Simulation summary

At the PBEsol level, monoclinic ordered IrNiGe0.5Si1.5 (Pm) shows an average volume per atom of 13.5 Å3/atom. At the PET-OMat-S (machine-learned potential) level, tetragonal GaAl2As3 (I-4m2) shows an average volume per atom of 23.6 Å3/atom. According to PBE, In4GaSb5 (R3m) has an average volume per atom of 35.2 Å3/atom. According to r2SCAN, rhombohedral ordered In0.5Ga0.5Sb (R-3m) has an average volume per atom of 25.9 Å3/atom. At the SevenNet-l3i5 (machine-learned potential) level, tetragonal CuAuGa2Se4 (I-4) shows an average volume per atom of 24.1 Å3/atom. At the r2SCAN level, rhombohedral Cu3NbSe3S (R3m) (+1% biaxial strain in the (11-20) plane) shows an average volume per atom of 22.5 Å3/atom. According to PBE, orthorhombic ordered In0.75Al0.25P (Amm2) (+1% uniaxial strain along [010]) has an average volume per atom of 25.0 Å3/atom. At the GFN1-xTB (tight binding) level, rhombohedral ordered In0.25Ga0.75P (R3m) (+2.4% uniaxial strain along [1-100]) shows an average volume per atom of 23.4 Å3/atom. According to r2SCAN+D3(BJ), monoclinic ordered MoSe0.75S1.25 (Cm) (-1.2% biaxial strain in the (100) plane) has an average volume per atom of 18.5 Å3/atom. According to PBE, trigonal ordered In0.5Ga0.5N (P3m1) has an average volume per atom of 14.0 Å3/atom. Measurements on unstrained CaF2 (Fm-3m) find a volume of 13.59 Å³/atom (298 K, diffraction). According to r2SCAN, tetragonal CaF2 (P42/mnm) (+1.2% biaxial strain in the (001) plane) has an average volume per atom of 16.2 Å3/atom. At the PBEsol level, tetragonal TiW2N3 (I4/mmm) shows an average volume per atom of 9.8 Å3/atom. At the PBE level, tetragonal Pt4AgZnIn2 (P4/mmm) shows an average volume per atom of 16.8 Å3/atom. At the SevenNet-0 (machine-learned potential) level, orthorhombic GaAlPBi (Pmm2) (remark: doubtful: it relaxed to a cell whose proportions differ from the given one's by over 8%) shows an average volume per atom of 26.6 Å3/atom. At the EAM (force field) level, cubic PtAg3 (Pm-3m) shows an average volume per atom of 15.9 Å3/atom. According to PBE, monoclinic Sc2GaAl3N6 (Cm) has an average volume per atom of 9.8 Å3/atom. At the r2SCAN+SOC level, hexagonal InBiS2 (P-6m2) (at 3 GPa) shows an average volume per atom of 26.4 Å3/atom. According to r2SCAN, tetragonal ordered BaTi0.5Zr0.5O3 (P4/mmm) (-1% uniaxial strain along [100]) has an average volume per atom of 13.7 Å3/atom. According to optB86b-vdW, rhombohedral SnZnTe2 (R3m) has an average volume per atom of 32.9 Å3/atom. According to rSCAN, rhombohedral ordered AlP0.5As0.5 (R3m) (-1% biaxial strain in the (0001) plane) has an average volume per atom of 21.3 Å3/atom. According to PET-OMat-S (machine-learned potential), orthorhombic Nb3VO8 (Cmmm) has an average volume per atom of 12.1 Å3/atom. According to vdW-DF, Sb4SeS (P-3m1) has an average volume per atom of 31.3 Å3/atom. According to r2SCAN+D3(BJ), orthorhombic AuSe2NbO7 (Cmcm) has an average volume per atom of 13.9 Å3/atom. In experiments on PtSn4 (Ccce), the volume is 23.39 Å³/atom (diffraction). At the r2SCAN level, orthorhombic PtSn4 (Ccce) shows an average volume per atom of 23.8 Å3/atom.